Computed values

HSE06+D4 run on indium monoarsenide, neutral arsenic vacancy, periodic cell with 32 atoms finished: theoretical widest DOS gap near the Fermi level EF = 0.764 eV, theoretical energy gap between occupied and unoccupied states = 0.000 eV, maximum site-projected spin moment = 0.048 μ_B; vs measured: undoped InAs (F-43m): band gap 0.36 eV (300 K)
DFT (r2SCAN) run on AlCo2Fe (space group No. 123) finished: maximum site-projected spin moment = 2.938 μ_B; vs measured: CoFe0.5Al0.5 (Pm-3m): ordered moment 2.68 μB (film, 10 nm, for Fe, 300 K, XMCD sum rules)
HSE06+D3(BJ)-ATM run on Ag5PS4 (space group No. 36) finished: theoretical energy gap = 1.74 eV
DFT (PBE) run on C4Ge3Si7 (space group No. 44) finished: heat of formation = 0.20 eV atom⁻¹
DFT (PBEsol) run on (0 0 1) germanium(IV) oxide surface (space group No. 141), 6.8 Å thick film finished: avg. NN distance rNN = 1.893 Å, geometric slab thickness excluding atomic radii = 5.543 Å, minimum atomic pair distance r_min = 1.870 Å
WC run on (1 0 0) Ge2NiPt surface (space group No. 31), 3.6 Å thick film finished: mean density of states in a window of roughly ±0.2 eV centred on EF = 0.501 states/eV per atom
hybrid DFT (HSE06) run on Mo2SSeTe2 (space group No. 156), neutral antisite selenium on the tellurium sublattice (site 2 of 2), periodic cell with 24 atoms finished: theoretical widest DOS gap near the Fermi level EF = 0.911 eV, theoretical energy gap between occupied and unoccupied states = 0.911 eV
MACE-MPA-0 (machine-learned potential) run on Cd2Pb5Se2SnTe6 (space group No. 69) finished: isotropic shear modulus μ (Hill approximation) = 19.09 GPa, aggregate Young's modulus Y (VRH) = 49.56 GPa, highest zone-center phonon frequency of the computed cell = 126.2 cm⁻¹
r²SCAN+rVV10 run on ReNCl4 (space group I4) finished: theoretical widest DOS gap near the Fermi level EF = 1.241 eV, theoretical energy gap between occupied and unoccupied states = 1.070 eV
PBE+D3(BJ) run on BaCdO2 (space group No. 123) finished: average volume per atom = 18.1 A^3/atom; vs measured: BaCdO2 (Pnma): volume 16.86 Å³/atom (diffraction)
DFT (r2SCAN) run on alpha-B (space group R-3m), neutral B vacancy (7-fold site), 48-atom cell, from the pure elements finished: formation energy E_f = 3.27 eV
DFT (r2SCAN) run on nickel monotelluride (space group No. 166) finished: mean density of states in a window of roughly ±0.2 eV centred on EF = 0.633 states/eV per atom, mean magnitude of the group velocity on the Fermi surface = 5.420 10⁵ m/s
DFT (LDA) run on 3R-MoSSe (space group R3m) finished: theoretical minimum direct band gap = 1.700 eV
DFT (LDA) run on H4SnN2F2 (space group C2/m), sheet, 2 layers finished: ionization potential = 6.13 eV
rev-vdW-DF2 run on Bi4BrI3Se4 (space group No. 6) finished: heat of formation = -0.59 eV atom⁻¹
DFT (PBEsol) run on NbMo (space group Cmmm) finished: a = 3.192 Å, unit-cell edge length b = 4.540 Å, cell length c = 4.481 Å, density ρ = 9.658 g/cm^3, avg. NN distance rNN = 2.751 Å, minimum atomic pair distance r_min = 2.751 Å
DFT (LDA) run on 2H-molybdenum(IV) selenide, neutral molybdenum vacancy, 24-atom simulation cell, +3.6% equibiaxial strain parallel to (0001) (remark: doubtful) finished: net spin magnetization integrated over the cell = 0.000 μ_B
WC run on BST 50/50 (space group No. 107) finished: theoretical energy gap = 1.82 eV; vs measured: Ba0.5Sr0.5TiO3 (alloy, Pm-3m): optical gap 3.05 eV (film, spin-coated at 5500 rpm on Si, annealed at 850 C, Tauc plot from reflectance)
PET-OMat-S (machine-learned potential) run on IrCuAl4 (space group I422) finished: average volume per atom = 15.5 A^3/atom
DFT (PBE) run on CoAl5 (space group P2/m) finished: mean density of states in a window of roughly ±0.2 eV centred on EF = 0.380 states/eV per atom
PET-OMat-S (machine-learned potential) run on HfSnC2 (space group P-4m2) finished: average volume per atom = 16.4 A^3/atom
DFT (PBE) run on TiW (space group Cmmm) finished: heat of formation = -0.01 eV atom⁻¹
DFT (PBE) run on wurtzite AlN (space group P63mc), (11-20) surface, 7.8 Å film finished: E_surf = 2.21 J/m^2
DFT (PBEsol) run on MgO3Zn2 (space group No. 157) finished: theoretical energy gap = 1.43 eV; vs measured: MgO3Zn2 (alloy, P63mc): band gap 3.99 eV (film, optical transmission)
PBE+D3(BJ) run on Mo2SeTe3 (space group No. 6) finished: average volume per atom = 23.2 A^3/atom
DFT (PBE) run on CdIn (space group No. 65) finished: average volume per atom = 25.0 A^3/atom
DFT (PBEsol) run on GaIn5Se6, nanosheet (remark: doubtful) finished: ionization potential = 5.90 eV
PW91 run on Bi3In3SbTl (space group No. 38), zinc substituting for indium (4-fold site), dopant: Zn, 8.33% finished: mean density of states in a window of roughly ±0.4 eV centred on EF = 0.430 states/eV per atom
PET-OMAD-S (machine-learned potential) run on PbSb4Te7 (space group No. 164), neutral antisite antimony on the tellurium sublattice (site 1 of 4), supercell size: 36 atoms, reference: pure elements (remark: doubtful: it includes the strain energy of another functional's geometry) finished: formation energy E_f = 0.53 eV
DFT (PBEsol) run on MoPt2Si3 (space group No. 26), antimony substituting for silicon (next to 1 Mo, 5 Pt and 2 Si), 1 out of 12 finished: a = 3.510 Å, unit-cell edge length b = 9.241 Å, cell length c = 5.521 Å, avg. dopant–NN distance (8 neighbors) = 2.710 Å, volume change per atom = 2.721 %
DFT (LDA) run on GaIn2P3 (space group No. 44) finished: a = 4.007 Å, unit-cell edge length b = 12.04 Å, cell length c = 5.687 Å, density ρ = 4.750 g/cm^3, avg. NN distance rNN = 2.398 Å, minimum atomic pair distance r_min = 2.334 Å
DFT (PBEsol) run on (0 0 1) magnesium monoxide surface, 4.2 Å thick film finished: electron affinity = 1.91 eV; vs measured: MgO (rocksalt, Fm-3m): electron affinity 0.85 eV (300 K)